Calculated properties

HSE06 run on Rh2AgGa3 (P4/mmm) (remark: doubtful: it relaxed to a cell whose proportions differ from the given one's by over 8%; without LO-TO splitting) finished: top zone-centre optical mode = 227 cm-1
PET-OMat-S+D3(BJ) (machine-learned potential) run on alpha-Al4SiC4, +2% axial strain in the [1-100] direction (remark: without LO-TO splitting) finished: top zone-centre optical mode = 879 cm-1
r²SCAN run on LiH3N3C3O3Cl (R3m) (remark: without LO-TO splitting) finished: top zone-centre optical mode = 3214 cm-1
r²SCAN run on KAuSe2 (P4/mbm), (100) in-plane biaxial strain of -2% (remark: without LO-TO splitting) finished: top zone-centre optical mode = 231 cm-1 [experimental value: unstrained KAuSe2 (P4/mbm): highest zone-centre phonon = 231 cm⁻¹ (far-infrared absorption)]